First-principles data

compound	symmetry	functional	calculated E<sub>gap</sub> [eV]	experiment
Na<sub>2</sub>TlInTe<sub>4</sub>	I-4	HSE	1.64	-
CaICl	P21/c	r2SCAN+rVV10	4.63	-
rhombohedral zinc thioindate	-	DD-r2SCANH with spin-orbit coupling	1.35	optical gap = 2.99 eV (from a fit that assumes a direct allowed transition, at 91 K, by optical absorption, on a single crystal)
LaYCl<sub>3</sub>	C2/m	HSEsol	0.73	-
AgHgOI	I2<sub>1</sub>2<sub>1</sub>2<sub>1</sub>	r2SCAN+D4	0.56	-
cobalt(IV) oxide	P-4m2	r2SCAN+U	0.97	-
Sr<sub>2</sub>GeP<sub>4</sub>	I-42d	G0W0 with spin-orbit coupling	1.46	-
tribarium tungstate	Fm-3m	DD-r2SCANH with spin-orbit coupling	5.02	-
RbTaOF<sub>4</sub>	Immm	r2SCAN+rVV10	4.99	-
Tl<sub>2</sub>CrCl<sub>4</sub>	I4/mmm	HSE	0.64	-
NiAs-type MnSe	P63/mmc	HSE	2.21	MnSe (NaCl type, Fm-3m): band gap = 2.5 eV
Li2CoFe3O6	C2	r2SCAN+U	1.04	-
CsLaS<sub>2</sub>	R-3m	HSE	3.32	-
LiLu2TaO6	R3	r2SCANh	5.61	-
YZr<sub>3</sub>N<sub>4</sub>	P4/mmm	r²SCAN	0.00	-
tetragonal CsPb<sub>2</sub>Br<sub>5</sub>	-	an optimally tuned hybrid with spin-orbit coupling	4.14	optical gap = 3.4 eV (tetragonal layered, single crystal, UV-vis absorption)
cubic perovskite CsAuBr3	-	r²SCAN	0.00	CsAuBr3 (I4/mmm): band gap = 1.6 eV
silver metaniobate	R3c	r²SCAN	2.41	AgNbO3 (phase not stated): band gap = 2.9 eV
Mn<sub>3</sub>FeO<sub>4</sub>F<sub>4</sub>	C2	r2SCAN+U	1.04	-
K<sub>2</sub>PbSnTe<sub>4</sub>	I-42m	r²SCAN	0.69	-
KMnCl<sub>2</sub>F<sub>2</sub>	C2/m	r²SCAN	1.71	-
YNiGa	P-62m	r²SCAN	0.00	-
lithium orthothiostannate	I-42m	r²SCAN	3.18	Li4SnS4 (orthorhombic, Pnma): band gap = 3.54 eV
NaLi3Cl4	R-3m	HSEsol	7.21	-